{"formula": "γ-InSe", "sg": "R3m", "case": "-1% uniaxial strain along [0001]", "xc": "PBE+D3(BJ)", "⟨ε⊥⟩ [%]": 0.169}
{"formula": "CuCo2Ni", "sg": "P-6m2", "xc": "EAM (force field)", "polycrystalline shear modulus in the Voigt-Reuss-Hill approximation [GPa]": 65.93, "E_VRH [GPa]": 173.6, "second-order elastic constant C11 [GPa]": 262.8, "second-order elastic constant C12 [GPa]": 135.1, "second-order elastic constant C13 [GPa]": 85.27, "second-order elastic constant C33 [GPa]": 282.8}
{"formula": "Nb4CP3", "sg": "P3m1", "xc": "DFT (r2SCAN)", "DOS within ~0.4 eV of EF [states/eV per atom]": 0.467}
{"formula": "HfIn3N4", "sg": "Pm-3m", "xc": "DFT (PBE)", "remark": "doubtful: it includes the strain energy of another functional's geometry", "ΔHf [eV per atom]": 0.0}
{"formula": "Cd5HgZn2Se8", "sg": "P3m1", "xc": "SevenNet-l3i5+D3(BJ) (machine-learned potential)", "ΔHf [eV per atom]": -0.5}
{"formula": "SnGeSe2", "sg": "Pmn21", "xc": "GLLB-SC", "hole effective mass mh* harmonically averaged over directions [m0]": 0.256}
{"formula": "Sn3GeS4Se4", "sg": "P-3m1", "xc": "PET-OMAD-S+D3(BJ) (machine-learned potential)", "polycrystalline shear modulus in the Voigt-Reuss-Hill approximation [GPa]": 22.76, "E_VRH [GPa]": 58.16, "second-order elastic constant C11 [GPa]": 115.9, "second-order elastic constant C12 [GPa]": 42.29, "second-order elastic constant C13 [GPa]": 26.40, "second-order elastic constant C33 [GPa]": 38.15}
{"formula": "Ag2AuBi", "sg": "F-43m", "xc": "DFT (PBE)", "V/N [Å³/atom]": 21}
{"formula": "Zr3Ge3N8", "sg": "R-3m", "xc": "DFT (PBE)", "remark": "without LO-TO splitting", "top zone-centre optical mode [cm⁻¹]": 741}
{"formula": "zinc-blende GaN", "sg": "F-43m", "case": "on the lattice of AlN", "xc": "hybrid DFT (HSE06)", "calculated band gap Eg [eV]": 3.5, "measured": "unstrained GaN (zincblende, F-43m): band gap = 3.23 eV (298 K)"}
{"formula": "Mg3Co5O8", "sg": "Pm", "xc": "rigid-ion Morse (force field)", "remark": "not the ground state", "B0 [GPa]": 117}
{"formula": "Ba2ZrSnO6", "sg": "P4/mmm", "case": "+1.5% axial strain in the [001] direction", "xc": "HSE06@PBE", "calculated band gap Eg [eV]": 3.8, "measured": "unstrained BaZr0.5Sn0.5O3 (alloy, Pm-3m): band gap = 4.2 eV (UV-vis diffuse reflectance at room temperature)"}
{"formula": "AlB2-type HfB2", "sg": "P6/mmm", "xc": "PET-OMAD-S (machine-learned potential)", "frequency of the lowest Γ-point optical mode (negative values denote imaginary frequencies) [cm⁻¹]": 417.0}
{"formula": "Mo2S3Se", "case": "free-standing 2D crystal", "xc": "BLYP", "remark": "doubtful", "conduction band minimum below the vacuum level [eV]": 4.2}
{"formula": "PdNi5GeSi5", "sg": "Pmm2", "xc": "DFT (PBEsol)", "DOS within ~0.4 eV of EF [states/eV per atom]": 0.284}
{"formula": "MgCd2S2Se", "sg": "P3m1", "case": "-2.4% biaxial strain in the (11-20) plane, other dimensions held", "xc": "DFT (PBEsol)", "frequency of the lowest Γ-point optical mode (negative values denote imaginary frequencies) [cm⁻¹]": 27.70}
{"formula": "CrZn2Te3", "sg": "Imm2", "case": "P = 3 GPa", "xc": "DFT (PBE)", "maximum first-shell bond length around tellurium [Å]": 2.663, "relative volume variation [%]": -5.985}
{"formula": "Pd3Ni3Si2", "sg": "Pmmm", "xc": "SevenNet-l3i5 (machine-learned potential)", "ΔHf [eV per atom]": -0.4}
{"formula": "WReTe4", "sg": "Cm", "case": "P = 3 GPa", "xc": "r²SCAN+D3(BJ)", "DOS within ~0.2 eV of EF [states/eV per atom]": 0.344}
{"formula": "Al3B3N5P", "sg": "Amm2", "xc": "PET-MAD-S 1.6 (machine-learned potential)", "remark": "doubtful: it includes the strain energy of another functional's geometry", "ΔHf [eV per atom]": -0.7}
{"formula": "SnGa2O4", "sg": "Ama2", "xc": "DFT (PBE)", "ΔHf [eV per atom]": -1.6}
{"formula": "Sb2B3N5", "sg": "R3m", "case": "-2% uniaxial strain along [0001]", "xc": "LAK", "DOS within ~0.2 eV of EF [states/eV per atom]": 0.233}
{"formula": "purple gold (AuAl2)", "case": "P = 12 GPa", "xc": "EAM (force field)", "V/N [Å³/atom]": 17, "measured": "AuAl2 (Fm-3m) at ambient pressure: volume = 18.00 Å³/atom (diffraction)"}
{"formula": "SiGe", "sg": "Pmma", "xc": "DFT (PBE)", "B0 [GPa]": 74}